Simulation summary

In₂Ag [No. 164]
functional: GGA-PBE
V/N: 23.4 A^3/atom
measured: In2Ag (I4/mcm): volume 22.17 Å³/atom (diffraction)

rhombohedral K2Sn2O3 [R-3m]
functional: SCAN
V/N: 21.1 A^3/atom
measured: volume 21.28 Å³/atom (diffraction)

BiSbTe3 [C2/m]
functional: PBE+D3(BJ)
V/N: 32.6 A^3/atom

B2 HfRu [Pm-3m]
functional: PET-OMAD-S (machine-learned potential)
V/N: 16.5 A^3/atom
measured: volume 16.77 Å³/atom (diffraction)

Hf2Ni2Sn [P4/mbm]
functional: GGA-PBE
V/N: 17.0 A^3/atom

Ga₃AlIn₂N₆ [No. 8]
functional: SCAN
V/N: 12.5 A^3/atom

ordered Al₀.₅In₀.₅N [No. 115]
functional: r²SCAN
V/N: 12.8 A^3/atom

NbYO₄ [No. 4]
functional: GGA-PBE
V/N: 12.3 A^3/atom
measured: NbYO4 (C2/c): volume 12.22 Å³/atom (diffraction)